r²SCAN run on CuAu5Si (space group P4/mmm) finished: formation energy = 0.0 eV atom⁻¹
r²SCAN run on MnCo4Ge6 (space group I-42m) finished: K_0 = 146 GPa
r²SCAN run on In3Ni2Y3 (space group P-62m) finished: magnetic moment = 0.0 μB/atom
r²SCAN run on La3Te2S (space group P-3m1), (11-20) face finished: r2SCAN energy change on adsorption of H2 without dissociation = -0.25 eV
HSE06 run on SnGe2O6 (space group P42/mnm) finished: computed E_g (direct) = 3.21 eV, computed energy gap including spin-orbit interaction = 3.22 eV
G0W0 with spin-orbit coupling run on CdAu2SiSe2S2 (space group C2) finished: computed band-gap energy = 2.8 eV
HSE06 run on ZrBa4N4 (space group P-1) finished: volume = 22 Å3/atom
r2SCANh run on Mg3BN3 (space group P63/mmc) finished: volume = 12 Å3/atom [expt.: volume = 12.46 Å³/atom (diffraction)]
r2SCAN+rVV10 run on InBi4Se7 (space group P-3m1) finished: volume = 28 Å3/atom
G₀W₀@r2SCAN, with the vacuum from r2SCAN run on NbSnO4 (space group Cm), (010) face, against: water finished: quasiparticle ionisation energy (IE) from G_0W_0 = 6.78 eV, electron affinity from one-shot GW = 4.39 eV
r2SCAN, by a search for non-collinear orders run on Al2Mn3Ge (space group Cmmm) finished: M_tot (noncollinear) = 0.00 μB per formula unit
HSE06 run on barium magnesium fluoride (space group Cmc21) finished: computed E_g (direct) = 9.23 eV, theoretical density = 4.45 g/cm³, energy relative to competing phases = 2 meV/atom [expt.: optical gap = 9.5 eV (absorption onset from transmission and excitation spectra), density = 4.539 g/cm³ (orthorhombic, 293 K, X-ray density)]